DFT results

DFT (PBEsol) gives VMoB₃ (C2/m, No. 12) (superlattice with 2/2 periodicity) a calculated bandgap of 0.00 eV.
HSEsol gives an atomically thin sheet of gallium monoselenide (GaSe) (bilayer, 0° twist, Se atop Se) a calculated bandgap of 2.38 eV.
DFT (PBEsol) predicts that SrCaF4 (P4/nmm) (2 + 2 superlattice) has a calculated bandgap of 6.96 eV.
WC gives Au₃GaTe₄ (I4̄2m, No. 121) a calculated bandgap of 0.00 eV.
TASK predicts that AlGaSe₃ (Pmm2, No. 25) (superlattice with 1/1 periodicity) has a calculated bandgap of 2.16 eV.
PBEsol+DMFT gives KRbTiCl5 (Pmm2) (2 + 2 superlattice) (remark: doubtful: the run may have ended in a false, metastable or unconverged electronic or spin state) a calculated bandgap of 0.44 eV.
rMS-RPBEl predicts that ordered In₀.₅Ga₁.₅NAs (P4̄m2, No. 115) has a calculated bandgap of 0.00 eV.
HSEsol predicts that an atomically thin sheet of iron dichloride (FeCl₂) (2L, parallel, top-layer Cl over bottom-layer Fe) (remark: doubtful: the run may have ended in a false, metastable or unconverged electronic or spin state) has a calculated bandgap of 0.00 eV.
hybrid DFT (HSE06) predicts that YSn (Cmcm, No. 63) has a calculated bandgap of 0.00 eV.
LAK predicts that Y₂AuMg (Fm3̄m, No. 225) has a calculated bandgap of 0.00 eV.
hybrid DFT (HSE06) gives epsilon-triiron nitride a calculated bandgap of 0.00 eV.
rVV10 gives an atomically thin sheet of lutetium oxide bromide (LuOBr) a calculated bandgap of 3.66 eV.
WC gives Hf₂Ti₂In (Pmmm, No. 47) (superlattice with 1/1 periodicity) a calculated bandgap of 0.00 eV.
Measurements on LaAlO3 (R-3c) find a band gap of 5.6 eV (single crystal, optical measurement). hybrid DFT (HSE06) gives cubic lanthanum aluminum oxide a calculated bandgap of 4.84 eV.
AM05 predicts that AgAuGa₂S₄ (I4̄, No. 82) (superlattice with 1/1 periodicity) has a calculated bandgap of 0.32 eV.
HSEsol gives BaCa₂Zn₂In₂ (R3̄m, No. 166) a calculated bandgap of 0.00 eV.
LDA (VWN) gives an atomically thin sheet of diindium monoxide (In₂O) (bilayer, 180° twist, In above subsurface In) a calculated bandgap of 0.00 eV.
SG4 gives ordered ZrNbAl₀.₅Ga₀.₅ (P4/nmm, No. 129) (superlattice with 2/2 periodicity) a calculated bandgap of 0.00 eV.
sX-LDA predicts that CsAuSeS (Pmc2₁, No. 26) (superlattice with 2/2 periodicity) has a calculated bandgap of 1.54 eV.
GW (G₀W₀@r2SCAN) predicts that Rb₂AgAuC₄ (P4̄m2, No. 115) (superlattice with 2/2 periodicity) has a calculated bandgap of 3.99 eV.
optB88-vdW predicts that Y₄CdPdAg₂ (P4/mmm, No. 123) (superlattice with 1/1 periodicity) has a calculated bandgap of 0.00 eV.
MS1 gives RbAlAs (C2/m, No. 12) a calculated bandgap of 0.87 eV.
HSEsol gives an atomically thin sheet of silicon monophosphide (SiP) (2L, parallel, top-layer P over bottom-layer Si) a calculated bandgap of 1.57 eV.
hybrid DFT (HSE06) predicts that ordered Ta₁.₅Nb₁.₅Te (R32, No. 155) (superlattice with 1/1 periodicity) has a calculated bandgap of 0.00 eV.